Computed values

When MnFe3 (Pmm2, orthorhombic) is calculated with PET-OMat-S (machine-learned potential), the G_VRH is 137.4 GPa, the aggregate Young's modulus Y (VRH) is 343.1 GPa, the Hill-averaged Poisson ratio is 0.248, the speed of sound (longitudinal, polycrystalline) is 6.734 km/s, the S-wave velocity of the polycrystalline material is 3.896 km/s and the Debye temperature from elastic constants is 593.6 K.
When Pb5CdSe6 (C2/m, monoclinic) is calculated with SevenNet-0 (machine-learned potential), the G_VRH is 19.24 GPa, the aggregate Young's modulus Y (VRH) is 50.10 GPa, the Hill-averaged Poisson ratio is 0.302, the speed of sound (longitudinal, polycrystalline) is 2.959 km/s, the S-wave velocity of the polycrystalline material is 1.575 km/s and the Debye temperature from elastic constants is 170.6 K.
When zinc-blende Sn0.5Ge0.5 is calculated with GFN1-xTB (tight binding), the G_VRH is 22.62 GPa, the aggregate Young's modulus Y (VRH) is 60.80 GPa, the C11 is 86.44 GPa, the C12 is 54.33 GPa and the C44 is 28.46 GPa.
We ran DFT (PBEsol) on cubic perovskite BaSnO3 and found that its G_VRH is 97.42 GPa, its aggregate Young's modulus Y (VRH) is 237.7 GPa, its C11 is 278.6 GPa, its C12 is 73.00 GPa and its C44 is 93.99 GPa. Experimentally, BaSnO3 (Pm-3m) has a shear modulus of 99.9 GPa (ceramic, 298 K, 95% dense) and a Young's modulus of 244 GPa (powder, ultrasonic pulse-echo).
We ran MACE-MPA-0 (machine-learned potential) on CaHfPd4P4 (C2/m, monoclinic) and found that its G_VRH is 22.04 GPa, its aggregate Young's modulus Y (VRH) is 61.86 GPa, its Hill-averaged Poisson ratio is 0.403, its speed of sound (longitudinal, polycrystalline) is 4.159 km/s, its S-wave velocity of the polycrystalline material is 1.676 km/s and its Debye temperature from elastic constants is 223.1 K.
When InGe (F-43m, cubic) is calculated with MACE-MPA-0 (machine-learned potential), the G_VRH is 12.82 GPa, the aggregate Young's modulus Y (VRH) is 33.87 GPa, the C11 is 39.58 GPa, the C12 is 27.43 GPa and the C44 is 21.04 GPa.
When ordered MgSe0.75S0.25 (Pm-3m, cubic) is calculated with DFT (PBE), the G_VRH is 43.87 GPa, the aggregate Young's modulus Y (VRH) is 107.2 GPa, the C11 is 120.5 GPa, the C12 is 35.89 GPa and the C44 is 44.96 GPa.
We ran EAM (force field) on alpha-Al and found that its G_VRH is 32.23 GPa, its aggregate Young's modulus Y (VRH) is 85.38 GPa, its C11 is 116.6 GPa, its C12 is 63.19 GPa and its C44 is 36.56 GPa. In experiments on Al (Fm-3m), the shear modulus is 25 GPa (fcc, 298 K), the Young's modulus is 70 GPa (thin rod), the C11 is 108 GPa (fcc), the C12 is 61 GPa (fcc, single crystal, 298 K) and the C44 is 28.2 GPa (fcc, single crystal).
When ordered In0.5Al0.5Sb (P3m1, trigonal) is calculated with PBE+D3(BJ), the G_VRH is 23.77 GPa, the aggregate Young's modulus Y (VRH) is 61.05 GPa, the C11 is 81.68 GPa, the C12 is 33.45 GPa and the C13 is 24.00 GPa.
When LiYS2 (R-3m, rhombohedral) is calculated with PET-MAD-S 1.6 (machine-learned potential), the G_VRH is 31.97 GPa, the aggregate Young's modulus Y (VRH) is 79.17 GPa, the C11 is 119.3 GPa, the C12 is 29.55 GPa, the C13 is 22.33 GPa and the C33 is 77.73 GPa.
When FePdPt2 (P4/mmm, tetragonal) is calculated with EAM (force field) (remark: not the ground state), the G_VRH is 73.90 GPa, the aggregate Young's modulus Y (VRH) is 202.5 GPa, the C11 is 319.7 GPa, the C12 is 226.3 GPa, the C13 is 230.0 GPa and the C33 is 331.0 GPa.
We ran PET-MAD-S 1.6+D3(BJ) (machine-learned potential) on ZnGeN2 (R3m, rhombohedral) and found that its G_VRH is 89.60 GPa, its aggregate Young's modulus Y (VRH) is 227.7 GPa, its C11 is 311.9 GPa, its C12 is 111.7 GPa, its C13 is 75.18 GPa and its C33 is 341.1 GPa.
When ordered In0.6Ga0.2Al0.2Sb (Cm, monoclinic) is calculated with PET-MAD-S 1.6+D3(BJ) (machine-learned potential), the G_VRH is 23.19 GPa, the aggregate Young's modulus Y (VRH) is 59.63 GPa, the Hill-averaged Poisson ratio is 0.286, the empirical-model Hv is 3.501 GPa, the speed of sound (longitudinal, polycrystalline) is 3.767 km/s and the S-wave velocity of the polycrystalline material is 2.063 km/s.
We ran MACE-MPA-0+D3(BJ) (machine-learned potential) on Cd3S3O10 (P21, monoclinic) and found that its G_VRH is 16.08 GPa, its aggregate Young's modulus Y (VRH) is 43.75 GPa, its Hill-averaged Poisson ratio is 0.361, its speed of sound (longitudinal, polycrystalline) is 4.043 km/s, its S-wave velocity of the polycrystalline material is 1.888 km/s and its Debye temperature from elastic constants is 264.8 K.
We ran MACE-MPA-0+D3(BJ) (machine-learned potential) on w-InN and found that its G_VRH is 51.34 GPa, its aggregate Young's modulus Y (VRH) is 134.9 GPa, its C11 is 196.4 GPa, its C12 is 97.34 GPa, its C13 is 76.49 GPa and its C33 is 191.9 GPa. In experiments on it, the C12 is 104 GPa (298 K). In experiments on InN (P63mc), the C11 is 225 GPa (film, grazing-incidence inelastic x-ray scattering), the C13 is 108 GPa (film, grazing-incidence inelastic x-ray scattering) and the C33 is 265 GPa (film, grazing-incidence inelastic x-ray scattering).
When beta-HgS (F-43m) is calculated with DFT (r2SCAN), the G_VRH is 14.48 GPa, the aggregate Young's modulus Y (VRH) is 40.12 GPa, the C11 is 68.46 GPa, the C12 is 53.51 GPa, the C44 is 22.49 GPa and the Hill-averaged Poisson ratio is 0.386. In the lab, HgS (F-43m) shows a C11 of 81.3 GPa (cubic), a C12 of 62.2 GPa (cubic) and a C44 of 26.4 GPa (cubic).
When NaLaHf2O6 (P4/mmm, tetragonal) is calculated with DFT (PBE), the G_VRH is 85.06 GPa, the aggregate Young's modulus Y (VRH) is 218.4 GPa, the C11 is 323.8 GPa, the C12 is 64.58 GPa and the C13 is 99.50 GPa.
When CdPb3TeSe3 (Cm) is calculated with MACE-MPA-0 (machine-learned potential) (remark: doubtful), the G_VRH is 13.84 GPa, the aggregate Young's modulus Y (VRH) is 35.24 GPa, the Hill-averaged Poisson ratio is 0.273, the speed of sound (longitudinal, polycrystalline) is 2.468 km/s, the S-wave velocity of the polycrystalline material is 1.378 km/s and the Debye temperature from elastic constants is 145.0 K.
We ran DFT (PBEsol) on ordered Mg0.75Zn0.25O (Pm-3m, cubic) and found that its G_VRH is 111.5 GPa, its aggregate Young's modulus Y (VRH) is 273.8 GPa, its total energy with respect to the P4/mmm structure is -2.48 meV per atom, its Hill-averaged Poisson ratio is 0.228 and its speed of sound (longitudinal, polycrystalline) is 8.438 km/s.
When SrPbHf2O6 (P4/mmm, tetragonal) is calculated with SevenNet-0 (machine-learned potential), the G_VRH is 87.37 GPa, the aggregate Young's modulus Y (VRH) is 223.2 GPa, the C11 is 323.9 GPa, the C12 is 89.49 GPa, the C13 is 88.98 GPa and the C33 is 322.8 GPa.
When Co3Au (Pm-3m) is calculated with EAM (force field), the G_VRH is 53.16 GPa, the aggregate Young's modulus Y (VRH) is 144.7 GPa, the C11 is 211.7 GPa, the C12 is 154.7 GPa, the C44 is 80.58 GPa and the Hill-averaged Poisson ratio is 0.361.
When Co3Au3Al2 (Fmmm, orthorhombic) is calculated with EAM (force field), the G_VRH is 46.68 GPa and the aggregate Young's modulus Y (VRH) is 125.8 GPa.
We ran DFT (r2SCAN) on Ba3ZrPb2O9 (P-3m1, trigonal) and found that its G_VRH is 79.79 GPa, its aggregate Young's modulus Y (VRH) is 200.5 GPa, its C11 is 241.1 GPa, its C12 is 82.70 GPa and its C13 is 87.97 GPa.
When BaFe2HfO6 (R3, rhombohedral) is calculated with PET-OMat-S+D3(BJ) (machine-learned potential), the G_VRH is 60.94 GPa, the aggregate Young's modulus Y (VRH) is 157.8 GPa, the C11 is 255.8 GPa, the C12 is 99.78 GPa, the C13 is 67.26 GPa and the C33 is 193.2 GPa.